compound & symmetry & case & functional & remark & result & measured \\
\hline
Al2PSb & R3m & neutral Al vacancy (next to 3 P and 1 Sb), 28-atom cell, from the pure elements & PET-OMat-S (machine-learned potential) & - & formation energy 2.96 eV & - \\
cubic MgO$_2$ & - & neutral lithium in an interstitial position (Li$_{i}$), 24-atom cell & revTPSS & - & calculated widest band gap in the vicinity of the Fermi level 2.299 eV; calculated energy of the lowest unoccupied state relative to the highest occupied state 0.000 eV & MgO2 (Pa-3): optical gap = 4.41 eV (nanostructure, UV-Vis absorption) \\
tetragonal YPtGa$_3$ & I$\bar{4}$m2 & neutral platinum vacancy (V$_{Pt}$), 25-atom cell & LDA & - & D(E) averaged from about 0.4 eV below to about 0.4 eV above E$_F$ 0.392 states/eV per atom & - \\
rhombohedral Cd$_2$SSe (11$\bar{2}$0) & R3m & 6.3 Å film & HSE06@PBE & - & VBM depth below vacuum 6.32 eV & - \\
orthorhombic PdNiGeSi (110) & Pmm2 & 9.3 Å film & PBEsol & - & D(E) averaged from about 0.2 eV below to about 0.2 eV above E$_F$ 0.253 states/eV per atom & - \\
rhombohedral InGaSSe & R3m & isolated sheet, 3 layers & rev-vdW-DF2 & doubtful & VBM depth below vacuum 5.96 eV & - \\
CdZnCl4 & C2/m & sheet, 1 layer & PBE+D3(BJ) & - & VBM depth below vacuum 7.86 eV & - \\
SiGeO4 & Cmmm & (010) surface, 15.5 Å film & PET-OMAD-S (machine-learned potential) & - & specific surface energy 1.13 J/m² & - \\
hexagonal LaMn$_2$Li$_3$ & P6/mmm & lutetium at the lanthanum position (Lu$_{La}$), 1 in 6 & vdW-DF-C09 & doubtful: it includes the strain energy of another functional's geometry & ΔE$_{sub}$ 0.14 eV & - \\
MoP & P-6m2 & - & optB86b-vdW & - & D(E) averaged from about 0.2 eV below to about 0.2 eV above E$_F$ 0.405 states/eV per atom; average band velocity magnitude at E$_F$ 5.998 10⁵ m/s & - \\
AlIn3As4 & P-43m & Ti substituting for In, 1 in 12 & PBEsol & - & a-axis lattice constant 5.967 Å; average distance from the impurity site to the 4 nearest atoms 2.505 Å; volume change per atom -0.734 % & - \\
monoclinic Hf$_5$ZrN$_6$ (100) & C2/m & 20.3 Å film & PBEsol & - & specific surface energy 1.69 J/m² & - \\
GeSi2C2Sn & P3m1 & N substituting for C (site 4 of 4), 1 in 12 & PBE & - & ΔE$_{sub}$ -0.14 eV & - \\
rutile-type MgF$_2$ (001) & - & 6.2 Å film & SevenNet-0 (machine-learned potential) & - & specific surface energy 0.91 J/m² & - \\
orthorhombic Ge$_2$Si (001) & Cmcm & 13.1 Å film, hydrogen-capped & HSE06@PBE & - & calculated VBM–CBM gap 0.91 eV & - \\
orthorhombic TiNiGe$_2$ & Pmn2$_1$ & - & PBEsol & - & E$_f$ -0.40 eV per atom & - \\